First-principles data

Compound  Symmetry  Case  Method  G0W0-corrected r2SCAN minimum direct band gap [eV]  G₀W₀/r²SCAN gap difference Eg(direct) − Eg(fundamental) [eV]  experiment
orthorhombic Li₃AlTiO₅  Pna2₁  start: r²SCAN  G0W0 from r2SCAN  7.96  0.04  -
monoclinic InIr₃S₆  Pc  start: r²SCAN  G0W0 from r2SCAN  1.58  0.06  -
RuP4H4  C2221  start: r²SCAN  G0W0 from r2SCAN  2.57  0.11  -
YH3  P63cm  -  G0W0 from r2SCAN  1.09  0.00  YH3 (P63cm): optical gap 2.66 eV (at room temperature, by optical transmission, on an epitaxial film)